DFT results

| formula | space group | system | theory | remark | ω_max(Γ) [cm⁻¹] | measured |
|---|---|---|---|---|---|---|
| La2ZnO4 | I4/mmm | - | BEEF-vdW | without LO-TO splitting | 463 | - |
| BaLaZn2Si2 | P-3m1 | - | DFT-HSE06 | without LO-TO splitting | 301 | - |
| NiWF6 | R-3 | - | DFT (LDA) | without LO-TO splitting | 611 | - |
| Ag2HgSnSe2Te2 | Fmm2 | - | DFT-PBEsol | without LO-TO splitting | 200 | - |
| MgSc2SnN4 | I-42m | - | DFT-r2SCAN | without LO-TO splitting | 641 | - |
| Y2Sc3AgSe8 | R3m | - | DFT-PBEsol | without LO-TO splitting | 281 | - |
| strontium peroxide | Cmcm | -3% uniaxial strain along [100], other dimensions held | r2SCAN+D4 | without LO-TO splitting | 898 | unstrained SrO2 (I4/mmm): highest zone-centre phonon 865 cm⁻¹ (powder, Raman) |
| NaBiS2 | R-3m | - | DFT-r2SCAN | without LO-TO splitting | 258 | - |